Computed values

Q: What does vdW-DF2 give for Y3Ga5O12 [Ia-3d]?
A: The incompressibility is 141 GPa.
As measured, Y3Ga5O12 (Ia-3d) has a bulk modulus of 175 GPa (garnet, single crystal, from measured elastic constants, Brillouin scattering).

Task: estimate the DFT-r2SCAN result for CuSO4·5H2O [P-1].
Answer: formation energy from the elements -1.11 eV/atom
Measurements on it find a formation enthalpy of -2321 kJ/mol for CuSO4(H2O)5 (298.15 K).

Task: estimate the OFR2 result for orthorhombic palladium diselenide [Pbca].
Answer: formation energy from the elements -0.31 eV/atom

Q: What does G0W0@r2SCAN give for orthorhombic Bi2WO6 (BWO) [Pca21] (single point on the r2SCAN geometry)?
A: The theoretical E_g (direct) is 3.73 eV.

Q: What does DFT-HSE06 give for BiCu3O2(SeO3)2Cl francisite (at the r2SCAN+U+rVV10 geometry) (remark: on the structure from r²SCAN+U+rVV10)?
A: The ε_inf is 3.98.

Q: What does PBE+D3 give for ScNi2 [Fd-3m]?
A: The magnetic moment per atom is 0.00 Bohr magnetons per atom.

Task: estimate the LAK result for trigonal RbAg2SbS4 [P3221].
Answer: theoretical E_gap 1.34 eV

Q: What does revPBE+D3 give for L12 CrPt3 [Pm-3m]?
A: The magnetic moment per atom is 0.67 Bohr magnetons per atom.
In experiments on it, the saturation moment per atom is 0.63 μB (spontaneous magnetization).

Q: What does PET-OMat, Reuss's bound at 300 K, on a structure that the potential relaxed and DFT didn't give for clinopyroxene calcium magnesium metasilicate?
A: The incompressibility is 85 GPa.
In the lab, it shows a bulk modulus of 114 GPa (diopside, 298 K, isothermal).

Task: estimate the r2SCAN+D4 result for ZnSeO3 [Pbca].
Answer: atomic volume 13.2 Å^3/atom
Experimentally, ZnSeO3 (Pbca) has a volume of 13.40 Å³/atom (diffraction).

Q: What does DFT-PBE give for Tl2Te [C2/c]?
A: The atomic volume is 36.2 Å^3/atom.
Experimentally, it has a volume of 32.68 Å³/atom (293 K, diffraction).

Q: What does optB86b-vdW give for hexagonal manganese molybdenum oxide Mn2Mo3O8 [P63mc]?
A: The local spin moment on Mn is 3.88 μ_B and the local spin moment on Mo is 0.01 μ_B.
Experimentally, it has an ordered moment of 4.2 μB (for Mn, with the two Mn sites' moments constrained to be equal, at 2 K, by neutron diffraction, on a powder).